First-principles data

Crystal & Symmetry & System & Functional & Result & experiment \\
\hline
pyrite-type ZnO$_2$ & - & - & r2SCAN & magnetic moment 0.0 μB/atom & - \\
PbBiO$_2$Cl & I4mm & - & r2SCAN & heat of formation -1.4 eV atom⁻¹ & - \\
CsGaAs & P$\bar{6}$m2 & - & r2SCAN & mass density 4.65 g/cc; energy relative to competing phases 231 meV/atom; E$_{coh}$ per atom 2.46 eV atom⁻¹; electronic density of states at the Fermi level N(E$_F$) 0.50 per eV per atom & - \\
SnGeI4 & P21 & - & a fit to the RPA's screening (on r2SCAN's bands) & inverse screening length 1.12 Å⁻¹ & - \\
BaCdSbP & P4/nmm & - & PBEsol & magnetic moment 0.0 μB/atom & - \\
Rb$_2$GeS$_3$ & C2/m & - & r2SCAN+rVV10 & mean atomic volume 30 Å³/atom & volume 30.40 Å³/atom (296 K, diffraction) \\
NaLi$_3$Zn$_2$Cl$_8$ & P1 & - & r2SCAN+rVV10 & B$_0$ 15 GPa & - \\
LuAl$_2$GeSi & P3m1 & - & PBEsol & intrinsic resistivity at 300 K 13 μΩ-cm & - \\
Na$_4$SrSb$_2$ & R$\bar{3}$m & - & r2SCAN+rVV10 with independent particles and r2SCAN+rVV10's gap & high-frequency dielectric constant ε$_∞$ in the independent-particle approximation 8.20; variation of the optical absorption onset with polarisation 0.14 eV & - \\
HfMo$_2$ & Fd$\bar{3}$m & - & isotropic Eliashberg theory in PBEsol & isotropic Eliashberg T$_c$ 0.0 K & HfMo2 (hP24 (Ni2Mn type), P63/mmc): superconducting temperature 0.05 K \\
Rb$_2$KO(NO$_2$) & I4cm & element: O & r2SCAN, initial state alone & site-averaged O 1s BE (initial-state approximation) 529.47 eV; range of initial-state O 1s binding energies across sites 5.53 eV & - \\
NOF3 & Pnma & - & r2SCAN+D4 & mean atomic volume 13 Å³/atom & - \\
Sn$_2$SBr$_2$ & P$\bar{3}$m1 & - & r2SCAN+rVV10 & heat of formation -0.6 eV atom⁻¹ & - \\
NaMnP & P4/nmm & - & r2SCAN+rVV10 & m$_e$* 1.53 mₑ & - \\
Th2Bi & I4/mmm & - & r2SCAN & calculated VBM–CBM gap 0.0 eV & - \\
NiAs-type ScTe & P63/mmc & - & r2SCAN & intrinsic resistivity at 300 K 44 μΩ-cm & - \\
Li$_2$MgSi & F$\bar{4}$3m & - & HSE06 & calculated minimum direct band gap 2.58 eV & - \\
FeOCl-type TiNI & - & - & optB86b-vdW & magnetic moment 0.0 μB/atom & - \\
PdCu$_3$N & Pm$\bar{3}$m & - & PBEsol, fully quasi-harmonic & mean linear thermal expansion coefficient at room temperature (full QHA, PBEsol) 11.5 ×10⁻⁶ K⁻¹ & - \\
Cu$_2$NiMnO$_6$ & R3 & - & HSE06 & highest magnetic moment on any atom 2.54 μB; magnetization 0.12 T & - \\
Tl3In2Cl7 & R3 & - & optB86b-vdW & mass density 4.45 g/cc; energy relative to competing phases 114 meV/atom & - \\
PbSiO$_4$ & I4$_1$/amd & - & r2SCAN & m$_e$* 0.20 mₑ & - \\
Be(N$_3$)Cl & P2/c & species: H2O & r2SCAN+rVV10 & energy released on H$_2$O uptake 3.05 eV per molecule; first-step gravimetric H$_2$O capacity 10.4 % & - \\
La$_2$CI & P6$_3$/mmc & - & r2SCAN & r2SCAN resistivity of a square wire of width 8 nm at room temperature 66.9 μΩ-cm & - \\